{"formula": "La2CuTiO6", "sg": "P21/c", "xc": "r²SCAN", "largest atomic magnetic moment [μ_B]": 0.68, "μ_0M [T]": 0.00, "lowest energy among non-FM spin configurations, referenced to FM [meV per magnetic atom]": -5}
{"formula": "strontium metatantalate", "sg": "Cmcm", "xc": "r²SCAN", "volume per atom [Å³ per atom]": 14.3, "lab value": "SrTa2O6 (Pnma): volume = 13.12 Å³/atom (diffraction)"}
{"formula": "Lu₃Ta₂O₉(OH)", "sg": "P2₁/c", "xc": "r2SCANh", "magnetic moment per atom [μ_B/atom]": 0.00}
{"formula": "lithium hexafluoroplumbate", "sg": "P3̄1m", "xc": "r2SCAN+rVV10", "mean Li half-cell voltage on discharge to 1.5 V [V]": 3.59, "gravimetric Li capacity (1.5 V lower cut-off) [mAh/g]": 320, "ΔV/V_0 after Li uptake to a lower cutoff of 1.5 V [%]": 25}
{"formula": "Fe₇NiN₂", "sg": "P4mm", "xc": "r²SCAN", "E_f [eV atom⁻¹]": -0.06}
{"formula": "Th₂BC₂", "sg": "I4/mmm", "case": "nonmagnetic calculation", "xc": "r²SCAN", "E_f [eV atom⁻¹]": -0.45}
{"formula": "RbLiPtTe₂", "sg": "P2₁/m", "xc": "r2SCAN+rVV10", "mass per unit volume [g cm⁻³]": 6.09, "energy relative to competing phases [meV atom⁻¹]": 77, "atomisation energy per atom [eV atom⁻¹]": 3.55}
{"formula": "C15 HfCo₂", "sg": "Fd3̄m", "xc": "r²SCAN", "compression modulus [GPa]": 184, "lab value": "bulk modulus = 167 GPa"}
{"formula": "RhSbO4", "sg": "I41md", "xc": "HSE06", "calculated band gap E_g [eV]": 1.98}
{"formula": "Co₂NbO₆", "sg": "P3̄1m", "case": "double counting: following, kelvin: 600", "xc": "PBEsol+DMFT at 600 K, paramagnetic", "charge gap of the paramagnetic DMFT solution [eV]": 0.0, "DMFT mass enhancement 1/Z": 1.6, "DMFT electronic specific heat coefficient per formula unit [mJ/(mol K²)]": 43.4, "largest long-lived local moment along one axis in paramagnetic DMFT [μ_B]": 0.4, "largest unscreened (instantaneous) local moment along one axis within DMFT [μ_B]": 1.33}
{"formula": "Si₇O₂N₇H₃", "sg": "P1", "xc": "r²SCAN", "volume per atom [Å³ per atom]": 12.7}
{"formula": "GdAgAl", "sg": "P6̄2m", "xc": "r²SCAN", "largest atomic magnetic moment [μ_B]": 7.23, "μ_0M [T]": 1.38, "spin polarization ratio at the Fermi energy (absolute value) [%]": 9, "lowest energy among non-FM spin configurations, referenced to FM [meV per magnetic atom]": 24}